Computed values

r²SCAN run on wolframite-type scandium tantalate, Mo-on-Ta substitution (MoTa), 1 of 4 replaced finished: a = 4.814 angstrom, b = 5.685 angstrom, unit-cell parameter c = 5.127 angstrom, average nearest-neighbor distance at the 6-coordinate dopant site = 1.989 angstrom, atomic volume change ΔΩ/Ω_0 = -0.344 %
r²SCAN run on InGa₄BAs₆ (P4̄m2) finished: a = 3.934 angstrom, unit-cell parameter c = 17.05 angstrom
r²SCAN run on Y₂CuSe (R3̄m) finished: a = 3.940 angstrom, unit-cell parameter c = 21.25 angstrom
r²SCAN run on D022 tantalum trialuminide (I4/mmm) finished: a = 3.836 angstrom, unit-cell parameter c = 8.504 angstrom [expt.: a = 3.842, c = 8.553 Å (diffraction)]
r²SCAN run on Zr₂Ni₂P₃ (P1̄), Au-on-Ni substitution (AuNi) (site 1 of 2), 1 of 8 replaced finished: a = 3.680 angstrom, b = 7.037 angstrom, unit-cell parameter c = 8.881 angstrom, average nearest-neighbor distance at the 4-coordinate dopant site = 2.411 angstrom, atomic volume change ΔΩ/Ω_0 = 2.398 %
r²SCAN run on RhCu₈ (I4/mmm), Pt-on-Cu substitution (PtCu) (next to 10 Cu and 2 Rh), 1 of 24 replaced finished: a = 7.645 angstrom, unit-cell parameter c = 3.672 angstrom, average nearest-neighbor distance at the 12-coordinate dopant site = 2.600 angstrom, atomic volume change ΔΩ/Ω_0 = 1.459 %
PBEsol run on pentaniobium trisilicide (Nb₅Si₃) (Fmmm) finished: a = 9.255 angstrom, b = 9.266 angstrom, unit-cell parameter c = 11.80 angstrom
r²SCAN run on La6SnO12 (R-3) finished: a = 10.43 angstrom, unit-cell parameter c = 9.873 angstrom
PBEsol run on UAsSb (P4/nmm), Sn-on-As substitution (SnAs), 1 of 8 replaced finished: a = 4.112 angstrom, unit-cell parameter c = 8.211 angstrom, average nearest-neighbor distance at the 5-coordinate dopant site = 2.943 angstrom, atomic volume change ΔΩ/Ω_0 = 1.572 %
r²SCAN run on Pt₂Cu₃Al₂ (R3m) finished: a = 2.764 angstrom, unit-cell parameter c = 43.36 angstrom
r²SCAN run on CaHfN2 (R-3m) finished: a = 3.274 angstrom, unit-cell parameter c = 16.76 angstrom, ρ_calc = 7.894 g/cc, mean nearest-neighbour distance = 2.293 angstrom, mean bond length at the Hf site for 6-fold coordination = 2.230 angstrom
HSE06 run on BiTaO4 (P-1), Mg substituting for Bi (site 1 of 2), 1 in 4 finished: a = 5.384 angstrom, b = 7.674 angstrom, unit-cell parameter c = 7.618 angstrom, average nearest-neighbor distance at the 7-coordinate dopant site = 2.347 angstrom, atomic volume change ΔΩ/Ω_0 = -5.784 %